DFT results

| Compound | Space group | System | Theory | Remark | Result | measured |
|---|---|---|---|---|---|---|
| PbBrI | R3m | sheet, 1 layer | HSE06@PBE | doubtful | ionization potential (IP) 7.07 eV | - |
| HgTe | F-43m | - | PET-MAD-S 1.6 (machine-learned potential) | - | longitudinal wave velocity of the polycrystalline aggregate 2.549 km/s; vt (polycrystal) 1.078 km/s; θD^el 110.3 K | longitudinal speed of sound = 2.76 km/s (298 K), Debye temperature = 144 K (sphalerite, 0 K) |
| Mg3Zn2CdS3Se3 | P31m | - | PBE+D3(BJ) | - | harmonic mean of the directional hole effective masses 0.362 mₑ; alloy formation enthalpy from the P3m1 parent compounds MgZnSSe and MgCdSSe -5.086 meV/atom | - |
| fluorite-type CoSi2 | Fm-3m | (111) surface, 12.4 Å film | optB86b-vdW | - | work function φ 5.16 eV | CoSi2 (Fm-3m): work function = 4.4 eV (approximate mid-value of reported values) |
| 3R-WS2 | R3m | 2D form, layer count 2 | r2SCAN | doubtful | ionization potential (IP) 5.38 eV | WS2 (R3m): ionisation energy = 5.74 eV (film, 1 layer) |
| GaSb | - | neutral gallium monovacancy (V_Ga), supercell size: 32 atoms | PBE | doubtful | M_tot per cell 0.035 μ_B; max. atomic spin moment ms 0.001 μ_B | - |
| TaW2Mo2 | I4/mmm | (110) facet, 6.8 Å thick | PBE | - | calculated band gap 0.00 eV | - |
| In2PSb | R3m | (11-20) surface, 8.9 Å film | PBEsol | - | EA 4.06 eV | - |
| ordered WS1.5Se0.5 | Pmn2_1 | neutral sulfur on the selenium site (S_Se), 24-atom supercell, referenced to the pure elements | PET-OMAD-S+D3(BJ) (machine-learned potential) | - | E_f -0.68 eV | - |
| SrCu2Sb2 | P4/nmm | (100) facet, 6.9 Å thick | MACE-MPA-0 (machine-learned potential) | - | surface energy per unit area 0.55 J/m^2 | - |
| BaNi2P2 | I4/mmm | (101) facet, 7.5 Å thick | WC | - | near-Fermi-level density of states (DOS, window half-width ≈ 0.2 eV) 0.767 states/eV per atom | - |
| ordered Ga0.5Al0.5Sb | Cm | (010) facet, 6.6 Å thick | PET-MAD-S 1.6 (machine-learned potential) | - | surface energy per unit area 0.63 J/m^2 | - |